CeO (space group #225), biaxial ε∥ = -0.5%, (111) plane by DFT (PBEsol) (remark: doubtful) → DOS near EF (about ±0.2 eV) 1.238 states/eV per atom
SnGeSSe3 (space group #156), [1-100] axis strained uniaxially by +1% by r²SCAN+D3(BJ) → unit-cell parameter a 3.694 Å, unit-cell parameter c 12.19 Å, D_calc 5.340 g/cm^3, average nearest-neighbor distance ⟨dNN⟩ 2.591 Å, smallest first-neighbour distance of tin 2.576 Å, distance from tin to the furthest atom in its first coordination sphere 2.677 Å
ZrSnO4 (space group #31) by HSE06@PBE → calculated bandgap 3.73 eV
Ni2InGe (space group #225) by DFT (PBEsol) → DOS near EF (about ±0.2 eV) 0.390 states/eV per atom, mean Fermi speed 6.208 10⁵ m/s
WMoS3Se, sheet, +1.6% uniaxial strain in its plane, at right angles to a shortest lattice vector, other dimensions held by DFT-LDA → harmonic average of the effective mass of holes over crystal directions 2.599 mₑ
LaPd2P2 (space group #139), biaxial ε∥ = +3.6%, (001) plane by PET-OMat-S (machine-learned potential) → strain energy per atom 18.27 meV per atom, avg. in-plane stress (+ = tension) 4.348 GPa
ordered Si0.5Ge2.5N4 (space group #6), [010], [001] shear strain component = +2.25% by DFT (PBEsol) (remark: doubtful) → harmonic average of the effective mass of holes over crystal directions 5.998 mₑ
zinc-blende AlSb by rSCAN → V/N 29.3 Å³ per atom; vs experimental value: volume 28.86 Å³/atom (diffraction)